First-principles data

According to PBEsol, Zr substituting for Na in Na (Im-3m) (1 in 32) (remark: doubtful: the k-mesh, or the interpolation on it, may be too coarse) has an electronic density of states near the Fermi level (within about 0.4 eV) of 0.664 states/eV per atom.
At the r2SCAN level, In₅GaAl₂N₂P₆ (Cm, #8) shows a mean atomic volume of 21.0 Å³/atom.
At the HSE06 level, La₂NiPdZn (Cm, #8) shows a computed Eg of 0.00 eV.
At the HSE12s+SOC level, the (110) surface of TiNi2Sn (Fm-3m) (4.3 Å film) shows a work function Φ of 4.40 eV.
At the LDA level, neutral interstitial nitrogen in TiTaAl₄ (Cmcm, #63) (supercell size: 36 atoms) shows an electronic density of states near the Fermi level (within about 0.4 eV) of 0.466 states/eV per atom.
At the HSE06 level, the (100) surface of AgBiSF2 (Cmcm) (7.6 Å film) (remark: doubtful: the cells may differ in a second way, such as a distortion that only some of them made, so their differences needn't come from the stated change) shows a computed Eg of 3.94 eV.
According to PBEsol, the (010) surface plane of BaCaZnAs₂ (Cmc2₁, #36) (slab thickness = 8.5 Å) has a conduction band minimum below the vacuum level of 1.88 eV.
According to r2SCAN, a molybdenum-on-germanium substitution in L12 Ni₃Ge (1 in every 8 substituted) has an electronic density of states near the Fermi level (within about 0.4 eV) of 0.618 states/eV per atom.
According to HSE06, an arsenic-on-lead substitution in Yb₂Au₂Pb (P4/mbm, #127) (1 in every 6 substituted) (remark: doubtful) has a ΔE_sub of -0.19 eV.
According to r2SCAN, NiCO₅ (P1, #1) has a largest local spin magnetic moment μ_spin of 1.511 μB.
According to PET-MAD-S 1.6 (machine-learned potential), a neutral gallium vacancy defect in B2 RhGa (Pm3̄m, #221) (32-atom cell, Rh-rich growth conditions) has a formation energy of -0.41 eV.
At the r2SCAN+SOC level, Nb₂Cu (P4/nmm, #129) shows a computed Eg of 0.00 eV.
According to SOGGA, the (112̄0) surface plane of KHoS₂ (R3̄m, #166) (slab thickness = 4.0 Å) (remark: not the ground state) has a largest local spin magnetic moment μ_spin of 3.777 μB.
According to PBEsol, a neutral ruthenium vacancy defect in Ru₂CoPtAl₄ (Cmmm, #65) (relative to the pure elements, supercell of 32 atoms) has a formation energy of 2.00 eV.
According to AM05, a ruthenium-on-aluminum substitution in β1-Cu₃Al (1 in every 8 substituted) (remark: doubtful: it includes the strain energy of another functional's geometry) has a ΔE_sub of 2.05 eV.
At the vdW-DF-cx level, a neutral B vacancy (6-fold site) in IrB3 (P-6m2) (72-atom cell) shows an electronic density of states near the Fermi level (within about 0.4 eV) of 0.412 states/eV per atom.
According to LDA, a sheet of HgPF6Br (P1) (2 layers) (remark: doubtful) has a conduction band minimum below the vacuum level of 10.09 eV.
According to LDA+SOC, Na2UO4 (Pbam) has a mean atomic volume of 13.1 Å³/atom. In the lab, Na2UO4 (Pccn) shows a volume of 14.49 Å³/atom (diffraction).
At the PBEsol level, a silicon-on-aluminum substitution (site 2 of 5) in Ga₃Al₅P₅As₃ (Cm, #8) (doped with 10% silicon) (remark: doubtful) shows a net spin magnetic moment per cell of 0.246 μB and a largest local spin magnetic moment μ_spin of 0.027 μB.
At the PBEsol level, Sr₂Ag₄SbAs₃ (P4̄m2, #115) shows an electronic density of states near the Fermi level (within about 0.4 eV) of 0.239 states/eV per atom.
According to PBEsol, the (110) surface of CoPtNi2Al2 (P4mm) (6.0 Å film) has a work function Φ of 4.97 eV.
At the PBEsol level, the (100) surface plane of IrO₂ (P4₂/mnm, #136) (slab thickness = 4.5 Å) shows an average distance from each atom to its closest neighbor of 1.950 Å, a slab thickness between the outermost nuclei of 4.056 Å and a shortest interatomic contact of 1.948 Å.
According to HSE06, the (101̄0) surface plane of Ba₂MgAu₆Si (R3̄m, #166) (slab thickness = 7.8 Å) has a work function Φ of 3.50 eV.
According to HSEsol, Ni₄ZnAl₃ (P4/mmm, #123) has an electronic density of states near the Fermi level (within about 0.4 eV) of 0.319 states/eV per atom.
According to HSE06, a neutral Pt vacancy (site 2 of 3) in La2Pt4InSi3 (P-4m2) (30-atom cell, from the pure elements) (remark: doubtful: it includes the strain energy of another functional's geometry) has a formation energy of 2.07 eV.
According to r2SCAN, Ga₂SnBi₂ (I4/mmm, #139) has a mean atomic volume of 26.2 Å³/atom.
According to PBEsol, a neutral palladium vacancy defect (site 4 of 5) in CrPd₁₄Te (P4/mmm, #123) (relative to the pure elements, supercell of 32 atoms) has a formation energy of 0.77 eV.
According to PBEsol, the (101̄0) surface plane of AuCoS₂ (R3̄m, #166) (slab thickness = 5.7 Å) has a surface energy γ of 1.06 J m-2.
According to PBEsol, a neutral mercury vacancy defect in MgSn₂HgTe₄ (P2/m, #10) (supercell size: 32 atoms) has an electronic density of states near the Fermi level (within about 0.4 eV) of 0.291 states/eV per atom.
According to PBEsol+SOC, the (001) surface plane of NiAu (P4/nmm, #129) (slab thickness = 6.9 Å) has a surface energy γ of 1.18 J m-2.
According to HSE06, the (10-10) surface of CaAg4ZnGa2 (R-3m) (3.9 Å film) (remark: doubtful: it includes the strain energy of another functional's geometry) has a surface energy γ of 0.79 J m-2.
At the LDA level, TaNb₃Ru₂ (Amm2, #38) (remark: doubtful: the average over energy may be far from the value at the Fermi level itself, and can even change the other way) shows an electronic density of states near the Fermi level (within about 0.4 eV) of 0.844 states/eV per atom.